* cubic BaB$_6$ (Pm-3m): GGA-PBE formation energy per atom -0.4 eV atom⁻¹; vs lab value: formation enthalpy -79.6 kcal/mol (298 K)
* ordered GaTe$_{0.5}$Se$_{0.5}$, 2D slab, isotropic in-plane strain of +2%: MACE-MPA-0 (machine-learned potential) lowest ω$_{opt}$(Γ) (< 0 if imaginary) 47.16 cm⁻¹
* monoclinic ZrSe$_3$ (P2$_1$/m), +0.75% uniaxial deformation along [100]: r²SCAN+D3(BJ) volume per atom 24 Å³ per atom; vs lab value: unstrained ZrSe3 (P21/m): volume 23.74 Å³/atom (diffraction)
* hexagonal SrFCl (P6$_3$/mmc), cell parameters taken from SrFBr: revPBE calculated bandgap energy 5.3 eV
* cubic ordered Ge$_{0.125}$Si$_{0.875}$ (P-43m): r²SCAN (remark: without LO-TO splitting) highest Γ-point phonon frequency 507 cm⁻¹
* NiO2, sheet: GGA-PBEsol lowest ω$_{opt}$(Γ) (< 0 if imaginary) 500.9 cm⁻¹
* tetragonal TlAlAs$_2$ (P4/mmm), P = 4.5 GPa: PBE+D3(BJ) avg. Fermi velocity v$_F$ 9.420 10⁵ m/s
* AgCuIn4 (I422): GGA-PBEsol lattice constant a 6.775 Å, length of lattice vector c 5.345 Å, crystallographic density D$_x$ 8.536 g cm⁻³, mean nearest-neighbour (NN) spacing 2.812 Å, shortest Cu nearest-neighbour distance 2.673 Å, largest Cu–ligand distance in the first coordination shell 2.881 Å
* monoclinic CoPd$_2$NiGe$_4$ (Pm), (001)-plane biaxial strain: +2%: MACE-MPA-0 (machine-learned potential) volume per atom 15 Å³ per atom
* orthorhombic ordered W$_{0.25}$Mo$_{0.75}$S$_2$ (Pmm2), under biaxial strain of +2.4% in the (010) plane, other dimensions fixed: HSE06@PBE calculated direct gap E$_g$,dir 1.908 eV
* A15 V$_3$Ga, shear strain of +2.25% between the [110] and [001] directions: LDA calculated bandgap energy 0.0 eV; vs lab value: unstrained V3Ga (β, Cr3Si type, Pm-3n): band gap 0 eV (a metal, no gap)
* Zr$_2$S$_2$SeTe, 2D slab, cell parameters taken from Mo$_2$S$_2$SeTe: RPBE (remark: doubtful) work function 4.5 eV